When Hg₄LaZn (Pmma) is calculated with PBEsol, the crystal density is 12.21 g/cm^3, the mean nearest-neighbour (NN) spacing is 2.835 Å, the lattice parameter a is 7.835 Å, the unit cell dimension b is 4.449 Å, the lattice parameter c is 7.856 Å and the average distance from the Hg site to the atoms in its nearest-neighbour shell is 3.181 Å.
When Nb₂Co₃Ge (P6₃/mmc) is calculated with PBEsol, the crystal density is 9.436 g/cm^3, the mean nearest-neighbour (NN) spacing is 2.472 Å, the lattice parameter a is 4.840 Å, the lattice parameter c is 7.552 Å and the mean Nb-site bond distance (CN = 16) is 2.823 Å.
When Mg₂AuCu₃ (R3̄m) is calculated with r2SCAN, the crystal density is 7.955 g/cm^3, the mean nearest-neighbour (NN) spacing is 2.632 Å, the lattice parameter a is 4.929 Å, the lattice parameter c is 12.98 Å and the mean Au-site bond distance (CN = 6) is 2.590 Å.
We ran r²SCAN+D3(BJ) on Sc₃TeS₂ (P3̄m1) and found that its crystal density is 4.049 g/cm^3, its mean nearest-neighbour (NN) spacing is 2.671 Å, its lattice parameter a is 3.762 Å, its lattice parameter c is 21.86 Å and its average distance from the Sc site to the atoms in its nearest-neighbour shell is 2.733 Å.
We ran HSE06 on MgSb₂O₆ (P3̄1m) and found that its crystal density is 5.742 g/cm^3, its mean nearest-neighbour (NN) spacing is 2.009 Å, its lattice parameter a is 5.168 Å, its lattice parameter c is 4.548 Å and its mean Sb-site bond distance (CN = 6) is 1.987 Å. When it is measured, a = 5.116, c = 4.538 Å (powder XRD). When MgSb2O6 (bystromite, P42/mnm) is measured, the density is 5.7 g/cm³ (natural mineral).
We ran PBEsol on Fe (Fm3̄m) and found that its crystal density is 9.368 g/cm^3, its mean nearest-neighbour (NN) spacing is 2.410 Å, its lattice parameter a is 3.408 Å and its mean Fe-site bond distance (CN = 12) is 2.410 Å. In experiments on it, a = 3.59 Å (fcc, metastable fcc phase). In experiments on Fe (α, bcc, Im-3m), the density is 7.87 g/cm³ (298 K).
When Cu₃Sc₃SiSe₈ (P4̄) is calculated with HSE06, the crystal density is 4.355 g/cm^3, the mean nearest-neighbour (NN) spacing is 2.427 Å, the lattice parameter a is 5.805 Å, the lattice parameter c is 11.15 Å and the mean Sc-site bond distance (CN = 4) is 2.577 Å.
We ran HSE06 on ZnInGaSe₃Te (P1) (P1-ordered, unlike-pair fraction 50%) and found that its crystal density is 5.205 g/cm^3, its mean nearest-neighbour (NN) spacing is 2.483 Å, its lattice parameter a is 7.046 Å, its unit cell dimension b is 8.238 Å and its lattice parameter c is 10.90 Å.